{"compound": "monoclinic Na2CuF4", "space_group": "P21/c", "method": "HSE", "remark": "doubtful", "calculated largest gap near E_F [eV]": 5.015}
{"compound": "tetragonal aluminum phosphide (AlP)", "space_group": "I-4m2", "system": "under -0.8% of biaxial strain in the (001) plane", "method": "PBEsol+D3(BJ)", "calculated largest gap near E_F [eV]": 1.455, "calculated energy separation between the highest filled and lowest empty states [eV]": 1.455, "lab value": "unstrained AlP (zincblende, F-43m): band gap = 2.41 eV (298 K, indirect)"}
{"compound": "demicheleite-(I) (BiSI)", "space_group": "Pnma", "system": "neutral Bi-on-S antisite, 24-atom cell", "method": "r²SCAN+D3(BJ)", "calculated largest gap near E_F [eV]": 0.864, "calculated energy separation between the highest filled and lowest empty states [eV]": 0.196, "lab value": "undoped BiSI (Pnma): band gap = 1.5 eV (powder, room-temperature diffuse reflectance)"}
{"compound": "monoclinic titanium dioxide (TiO2)", "space_group": "C2", "system": "Al replacing Ti (AlTi) (site 4 of 4), 25% Al", "method": "HSE", "calculated largest gap near E_F [eV]": 3.162, "calculated energy separation between the highest filled and lowest empty states [eV]": 1.804, "net spin magnetic moment per cell [μ_B]": 1, "largest local spin magnetic moment μ_spin [μ_B]": 0.437, "lab value": "undoped TiO2 (anatase, I41/amd): band gap = 3.2 eV"}
{"compound": "orthorhombic Al4AsSb3", "space_group": "Amm2", "method": "GGA-PBEsol", "calculated largest gap near E_F [eV]": 0.431, "calculated energy separation between the highest filled and lowest empty states [eV]": 0.431}
{"compound": "tetragonal germanium dioxide", "method": "HSEsol", "calculated largest gap near E_F [eV]": 2.999, "calculated energy separation between the highest filled and lowest empty states [eV]": 2.999, "lab value": "band gap = 4.68 eV (rutile)"}
{"compound": "trigonal MgCd2ZnS4", "space_group": "P3m1", "system": "neutral vacancy on the S sublattice (VS) (next to 1 Mg and 3 Zn), 32-atom cell", "method": "GGA-PBEsol", "calculated largest gap near E_F [eV]": 1.127, "calculated energy separation between the highest filled and lowest empty states [eV]": 1.127}
{"compound": "MoSeTe", "space_group": "P-6m2", "system": "neutral Mo interstitial, under -0.75% of biaxial strain in the (0001) plane, 24-atom cell", "method": "LAK", "calculated largest gap near E_F [eV]": 0.235, "calculated energy separation between the highest filled and lowest empty states [eV]": 0.000}
{"compound": "trigonal lanthanum yttrium oxide (LaYO3)", "space_group": "P-3m1", "system": "F replacing O (FO) (next to 4 Y), 16.7% F", "method": "B3LYP", "remark": "doubtful: the moment doesn't fit the electron count, so bands are partly filled on this k-mesh", "calculated largest gap near E_F [eV]": 4.280, "calculated energy separation between the highest filled and lowest empty states [eV]": 0.000, "net spin magnetic moment per cell [μ_B]": 0.625, "largest local spin magnetic moment μ_spin [μ_B]": 0.188}
{"compound": "rhombohedral Sc2InAlO6", "space_group": "R3", "system": "Ce replacing Sc (CeSc) (site 1 of 2), 1 in 8", "method": "HSEsol", "calculated largest gap near E_F [eV]": 3.347, "calculated energy separation between the highest filled and lowest empty states [eV]": 1.739, "net spin magnetic moment per cell [μ_B]": 0.999, "largest local spin magnetic moment μ_spin [μ_B]": 0.956}
{"compound": "tetragonal BST50 (BaSrTi2O6)", "space_group": "I4mm", "system": "N replacing O (NO) (site 2 of 2), 8.33% N", "method": "HSE", "calculated largest gap near E_F [eV]": 1.249, "calculated energy separation between the highest filled and lowest empty states [eV]": 0.000, "net spin magnetic moment per cell [μ_B]": 1, "largest local spin magnetic moment μ_spin [μ_B]": 0.634, "lab value": "BaSrTi2O6 (alloy, Pm-3m): band gap = 3.46 eV (film, optical absorption edge)"}
{"compound": "chalcopyrite magnesium silicon phosphide", "system": "In replacing Si (InSi), 10% In", "method": "GGA-PBE", "calculated largest gap near E_F [eV]": 1.416, "calculated energy separation between the highest filled and lowest empty states [eV]": 0.000, "lab value": "undoped MgSiP2 (chalcopyrite, I-42d): band gap = 2.34 eV (UV-vis-NIR transmittance)"}
{"compound": "spinel CdAl2O4", "space_group": "Fd-3m", "system": "neutral Al vacancy, 28-atom cell", "method": "r²SCANh", "calculated largest gap near E_F [eV]": 2.360, "calculated energy separation between the highest filled and lowest empty states [eV]": 0.000, "net spin magnetic moment per cell [μ_B]": 3, "largest local spin magnetic moment μ_spin [μ_B]": 0.412}
{"compound": "monoclinic MgCdZn2O4", "space_group": "Pm", "system": "neutral vacancy on the Mg sublattice (VMg), 32-atom cell", "method": "GGA-PBEsol", "remark": "doubtful: the moment doesn't fit the electron count, so bands are partly filled on this k-mesh", "calculated largest gap near E_F [eV]": 0.983, "calculated energy separation between the highest filled and lowest empty states [eV]": 0.000}
{"compound": "β-germanium nitride", "method": "HSE06@PBE", "calculated largest gap near E_F [eV]": 3.307, "calculated energy separation between the highest filled and lowest empty states [eV]": 3.307}
{"compound": "trigonal InGa3Se2S2", "space_group": "P3m1", "method": "PBE+D3", "calculated largest gap near E_F [eV]": 0.976, "calculated energy separation between the highest filled and lowest empty states [eV]": 0.976}
{"compound": "Sb2SeTe2", "system": "S replacing Se (SSe) in a sheet, 1 in 7", "method": "PW91", "calculated largest gap near E_F [eV]": 0.788, "calculated energy separation between the highest filled and lowest empty states [eV]": 0.788}
{"compound": "WMoS3Se", "space_group": "P3m1", "system": "Cl substituting for S (site 5 of 6), 1 in 18", "method": "RPBE", "calculated largest gap near E_F [eV]": 0.484, "calculated energy separation between the highest filled and lowest empty states [eV]": 0.000}
{"compound": "rhombohedral Sn3Ge3N8", "space_group": "R3", "method": "PBE0@PBE", "calculated largest gap near E_F [eV]": 2.116, "calculated energy separation between the highest filled and lowest empty states [eV]": 2.116}
{"compound": "wurtzite beryllium oxide", "space_group": "P63mc", "system": "Li replacing Be (LiBe), under +2.4% of biaxial strain in the (0001) plane, 12.5% Li", "method": "B3LYP", "calculated largest gap near E_F [eV]": 7.984, "calculated energy separation between the highest filled and lowest empty states [eV]": 0.000, "net spin magnetic moment per cell [μ_B]": 1, "largest local spin magnetic moment μ_spin [μ_B]": 0.237, "lab value": "undoped BeO (wurtzite, P63mc): band gap = 10.59 eV"}
{"compound": "monoclinic GeSiN2O", "space_group": "Cm", "method": "GGA-PBEsol", "calculated largest gap near E_F [eV]": 3.557, "calculated energy separation between the highest filled and lowest empty states [eV]": 3.557}
{"compound": "monoclinic Pb2WMoO8", "space_group": "C2", "method": "HSE06@PBE", "calculated largest gap near E_F [eV]": 4.351, "calculated energy separation between the highest filled and lowest empty states [eV]": 4.351}
{"compound": "trigonal HfGeTi2O8", "space_group": "P3", "method": "vdW-DF-C09", "calculated largest gap near E_F [eV]": 3.567, "calculated energy separation between the highest filled and lowest empty states [eV]": 3.567}
{"compound": "Sr5CdO6", "space_group": "Pmmm", "method": "HSE", "calculated largest gap near E_F [eV]": 3.614, "calculated energy separation between the highest filled and lowest empty states [eV]": 3.614}
{"compound": "rhombohedral Li2TaNbO6", "space_group": "R3", "system": "neutral vacancy on the Ta sublattice (VTa), 40-atom cell", "method": "HSE03", "calculated largest gap near E_F [eV]": 1.542, "calculated energy separation between the highest filled and lowest empty states [eV]": 0.000, "net spin magnetic moment per cell [μ_B]": 5, "largest local spin magnetic moment μ_spin [μ_B]": 0.921}
{"compound": "In4GaAlN6", "space_group": "P3m1", "method": "DFT-LDA", "calculated largest gap near E_F [eV]": 0.296, "calculated energy separation between the highest filled and lowest empty states [eV]": 0.296}
{"compound": "InGa2AlO6", "space_group": "R3", "system": "neutral In-on-Al antisite, 40-atom cell", "method": "GGA-PBEsol", "calculated largest gap near E_F [eV]": 2.579, "calculated energy separation between the highest filled and lowest empty states [eV]": 2.579}
{"compound": "ilmenite-type lithium metaarsenate", "system": "N replacing O (NO), 1 in 24", "method": "PBE+D4", "calculated largest gap near E_F [eV]": 1.696, "calculated energy separation between the highest filled and lowest empty states [eV]": 1.526}
{"compound": "GeSi4C5", "space_group": "P3m1", "method": "GFN1-xTB (tight binding)", "calculated largest gap near E_F [eV]": 2.307, "calculated energy separation between the highest filled and lowest empty states [eV]": 2.307}
{"compound": "V2Cl3Br3", "system": "S replacing Cl (S_{Cl}) in a sheet, 8.33% S", "method": "r²SCAN", "remark": "doubtful: the cells may differ in a second way, such as a distortion that only some of them made, so their differences needn't come from the stated change", "calculated largest gap near E_F [eV]": 0.630, "calculated energy separation between the highest filled and lowest empty states [eV]": 0.630}
{"compound": "orthorhombic lithium disilicate (Li2Si2O5)", "space_group": "Ccc2", "system": "N replacing O (NO) (2-fold site), 1 in 20", "method": "HSE06@PBE", "calculated largest gap near E_F [eV]": 3.839, "calculated energy separation between the highest filled and lowest empty states [eV]": 2.581, "net spin magnetic moment per cell [μ_B]": 1, "largest local spin magnetic moment μ_spin [μ_B]": 0.258}
{"compound": "monoclinic W3MoSe6Te2", "space_group": "Pm", "method": "PBE+D3(BJ)", "calculated largest gap near E_F [eV]": 0.750, "calculated energy separation between the highest filled and lowest empty states [eV]": 0.750}